Computed values

## TaAsP(010) surface (space group C2/m, no. 12), 6.7 Å thick film
MACE-MPA-0 (machine-learned potential) results
E_surf: 1.6 J/m²

## ThCr2Si2-type BaRh2As2(101) surface, 7.7 Å thick film
rev-vdW-DF2 results
electronic DOS in a window of about ±0.2 eV centered on the Fermi energy: 0.326 states/eV per atom

## In(10-10) surface (space group P63/mmc, no. 194), 8.7 Å thick film
GGA-PBEsol results
electronic DOS in a window of about ±0.2 eV centered on the Fermi energy: 0.494 states/eV per atom

## Ta2O5(010) surface (space group Cmmm, no. 65), 6.5 Å thick film
SevenNet-l3i5 (machine-learned potential) results
E_surf: 0.7 J/m²

## Ni2Al5 (space group P63/mmc, no. 194), Pt on the Ni site (9-fold site), 1 in every 8 substituted
GGA-PBEsol results
electronic DOS in a window of about ±0.4 eV centered on the Fermi energy: 0.341 states/eV per atom

## MgO (space group Fm-3m), (110) surface, 6.0 Å film
DFT-LDA results
computed bandgap: 2.0 eV
experiment: bulk MgO (Fm-3m): band gap 7.8 eV

## Fe2CoNi(001) surface (space group Cmcm, no. 63), 6.1 Å thick film
GGA-PBEsol results
WF: 4.9 eV

## rocksalt BaS(110) surface (space group Fm-3m, no. 225), 13.7 Å thick film
HSE06 hybrid DFT results
computed minimum direct energy gap: 2.904 eV
experiment: bulk BaS (NaCl structure, Fm-3m): smallest direct gap 3.94 eV (2 K, at X)

## α-cristobalite GeO2 (space group P41212), (001) surface, 5.5 Å film
LAK results
remark: doubtful: it includes the strain energy of another functional's geometry
E_surf: 1.7 J/m²

## ScZr (space group P3m1, no. 156), neutral Zr antisite on the Sc site (site 3 of 5), scandium-rich, 40 atoms/cell
rSCAN results
remark: doubtful: it includes the strain energy of another functional's geometry
defect formation enthalpy ΔH_f: -0.1 eV

## Cs2HfTiBr6 (space group P-3m1)
PET-OMat-S (machine-learned potential) results
VRH shear modulus G: 7.37 GPa
polycrystalline Young's modulus (Hill): 18.67 GPa
highest Γ-point phonon frequency of the simulation cell: 204.2 cm-1
Poisson's ratio (Voigt–Reuss–Hill average): 0.266
longitudinal wave velocity of the polycrystalline aggregate: 2.209 km/s
shear sound speed (polycrystalline): 1.247 km/s

## A-Gd2O3(0001) surface, 17.9 Å thick film
GGA-PBE results
mean nearest-neighbor separation: 2.327 Å
film thickness measured between the outermost atomic centers: 16.21 Å
minimum distance between any two atoms: 2.252 Å